{"compound": "LaCuW2O8", "space_group": "P-1", "method": "r2SCAN meta-GGA", "bulk modulus [GPa]": 94}
{"compound": "Na2SnCl4", "space_group": "Fmm2", "method": "r2SCAN+rVV10", "bulk modulus [GPa]": 19}
{"compound": "PdSiSe", "space_group": "Pca21", "method": "r2SCAN+rVV10", "bulk modulus [GPa]": 121}
{"compound": "rhombohedral Ge3Ir2Te3", "space_group": "R-3", "method": "r2SCAN meta-GGA", "bulk modulus [GPa]": 105}
{"compound": "hexagonal LaCuO2", "space_group": "P6_3/mmc", "method": "r2SCAN meta-GGA", "bulk modulus [GPa]": 108, "measured": "LaCuO2 (delafossite, R-3m): bulk modulus 154 GPa (powder, 298 K, 3rd-order Birch-Murnaghan fit, high-pressure XRD)"}
{"compound": "Ni3GaB", "space_group": "Pm-3m", "method": "r2SCAN meta-GGA", "bulk modulus [GPa]": 191}
{"compound": "hexagonal ThAsH", "space_group": "P6_3/mmc", "method": "r2SCAN meta-GGA", "bulk modulus [GPa]": 109}
{"compound": "orthorhombic Ta3Al2", "space_group": "Cmmm", "method": "r2SCAN meta-GGA", "bulk modulus [GPa]": 176}
{"compound": "monoclinic Cu2HgSnTe2Se2", "space_group": "C2", "method": "r2SCAN+rVV10", "bulk modulus [GPa]": 57}
{"compound": "trigonal GdYCu2O4", "space_group": "P-3m1", "method": "r2SCAN meta-GGA", "bulk modulus [GPa]": 125}
{"compound": "orthorhombic Al5O3N3", "space_group": "Pmm2", "method": "r2SCAN meta-GGA", "bulk modulus [GPa]": 134}
{"compound": "cubic TaNbCo6", "space_group": "Fm-3m", "method": "r2SCAN meta-GGA", "bulk modulus [GPa]": 243}
{"compound": "hexagonal Ta5Nb2", "space_group": "P6/mmm", "method": "r2SCAN meta-GGA", "bulk modulus [GPa]": 190}
{"compound": "rhombohedral V3Mn3Si2", "space_group": "R32", "method": "r2SCAN meta-GGA", "bulk modulus [GPa]": 86}
{"compound": "cubic ZrRuPo", "space_group": "F-43m", "method": "r2SCAN meta-GGA", "bulk modulus [GPa]": 136}
{"compound": "YW2O6", "space_group": "Pmc21", "method": "r2SCAN meta-GGA", "bulk modulus [GPa]": 188}
{"compound": "Ba2SiSb2As2", "space_group": "Fdd2", "method": "r2SCAN meta-GGA", "bulk modulus [GPa]": 37}
{"compound": "tetragonal SrCu2O2", "space_group": "I4_1/amd", "method": "r2SCAN+U", "bulk modulus [GPa]": 84}
{"compound": "monoclinic LuZr2NbO8", "space_group": "C2", "method": "r2SCAN meta-GGA", "bulk modulus [GPa]": 161}
{"compound": "hexagonal BiTeCl", "space_group": "P6_3mc", "method": "r2SCAN+rVV10", "bulk modulus [GPa]": 24, "measured": "bulk modulus 29 GPa (hexagonal layered low-pressure phase, high-pressure powder XRD)"}
{"compound": "orthorhombic GeSbS", "space_group": "P222_1", "method": "r2SCAN+rVV10", "bulk modulus [GPa]": 26}
{"compound": "Pt2Sn3Sb", "space_group": "Pn-3m", "method": "r2SCAN meta-GGA", "bulk modulus [GPa]": 105}
{"compound": "hexagonal La2Zn6Ge3", "space_group": "P-62m", "method": "r2SCAN meta-GGA", "bulk modulus [GPa]": 82}
{"compound": "rhombohedral NaPaO3", "space_group": "R-3c", "method": "r2SCAN+rVV10", "bulk modulus [GPa]": 113}